Calculated properties

1. Pb2TiSnO6 [Pmm2]: DFT-r2SCAN hole effective mass mh* harmonically averaged over directions 0.595 m_e
2. cubic AlMn₂Nb [Fm-3m], in the VMn₂Al lattice: SevenNet-l3i5 (machine-learned potential) lowest zone-centre optic mode frequency (negative when imaginary) 220.7 cm-1
3. trigonal Al₈NAs₄Sb₃ [P3m1]: DFT-PBEsol a 4.035 angstrom, cell parameter along the c axis 26.65 angstrom, density 3.954 g/cm^3, average nearest-neighbor distance 2.411 angstrom
4. Zr2Co2PSb [R3m]: DFT-PBE V/N 17.2 Å³ per atom
5. ferroelectric orthorhombic ZrO₂, +3% uniaxial deformation along [010], cell otherwise fixed: HSE06@PBE calculated lowest direct band-gap energy E_dir 5.942 eV [expt.: unstrained ZrO2 (monoclinic, P21/c): smallest direct gap 5.3 eV (electron energy loss spectroscopy)]
6. monoclinic Cd₃STe₂ [Cm], (001) in-plane biaxial strain of +2.4%, no out-of-plane cell relaxation: PET-OMAD-S (machine-learned potential) strain energy 10.57 meV atom⁻¹, average in-plane stress (σxx + σyy)/2 (tensile > 0) 2.178 GPa
7. cubic RuMoSi [F-43m]: PET-OMat-S (machine-learned potential) Hill shear modulus 78.16 GPa, aggregate Young's modulus Y (VRH) 209.3 GPa, elastic constant C11 292.1 GPa, elastic constant C12 178.4 GPa, elastic constant C44 96.70 GPa, polycrystalline Poisson's ratio ν (Hill average) 0.339
8. In2GeGa2Te5 [R3m], -1% biaxial strain in the (0001) plane: DFT-PBEsol V/N 26.4 Å³ per atom
9. cubic Ge₇C [P-43m]: DFT-PBEsol Hill shear modulus 48.33 GPa, aggregate Young's modulus Y (VRH) 119.3 GPa, elastic constant C11 122.1 GPa, elastic constant C12 51.39 GPa, elastic constant C44 59.58 GPa
10. orthorhombic Ni₇Co₂Fe₂Mn [Pmmm]: PET-OMat-S (machine-learned potential) V/N 11.1 Å³ per atom
11. orthorhombic TaBiF₈ [Cmmm]: PBE+D3(BJ) (remark: doubtful) hole effective mass mh* harmonically averaged over directions 1.493 m_e
12. orthorhombic VCs₂F₆ [Cmcm]: DFT-r2SCAN highest spin moment of any atom 0.960 Bohr magnetons